DFT results

MgCu2In2S5 (Cm) | r2SCAN+D3(BJ) | theoretical band gap: 0.5 eV
trigonal Ga3PSb2 (P3m1, No. 156), on the lattice of Ga3PAs2 | HSE06 (remark: doubtful) | theoretical band gap: 0.3 eV
cubic Al3GaAs4 (P-43m, No. 215) | HSE06 | theoretical band gap: 1.9 eV [experiment: Ga0.25Al0.75As (alloy, F-43m): band gap 2.0 eV (300 K, indirect, Schottky barrier photoresponse)]
monoclinic Ca4SOF4 (C2/m, No. 12) | HISS | theoretical band gap: 6.1 eV
Na2InGaH4 (Amm2), +2.4% uniaxial strain along [001], other dimensions held | GW (G0W0 from r2SCAN) | theoretical band gap: 2.0 eV
ε-InSe (P-6m2), +2.4% uniaxial strain along [0001] | LDA | theoretical band gap: 0.4 eV [experiment: unstrained InSe (P-6m2): band gap 1.31 eV (4 K, near-band-edge photoluminescence peak)]
hexagonal SnLiN (P6_3mc, No. 186), on the lattice of LiGeN | DD-r2SCANH | theoretical band gap: 1.0 eV
Cu2InGaO4 (C2/m) | HSE06 | theoretical band gap: 1.9 eV
monoclinic SnInAg10 (C2/m, No. 12), -3% biaxial strain in the (001) plane | HSE06 | theoretical band gap: 0.0 eV
orthorhombic GeSiC (Imm2, No. 44), +3% uniaxial strain along [100] | HSE12 (remark: doubtful) | theoretical band gap: 0.7 eV
hexagonal CuPtNb (P-6m2, No. 187) | HSE06 | theoretical band gap: 0.0 eV
Sc3Sb2 (R-3m), on the lattice of Sc3Bi2 | HISS | theoretical band gap: 0.0 eV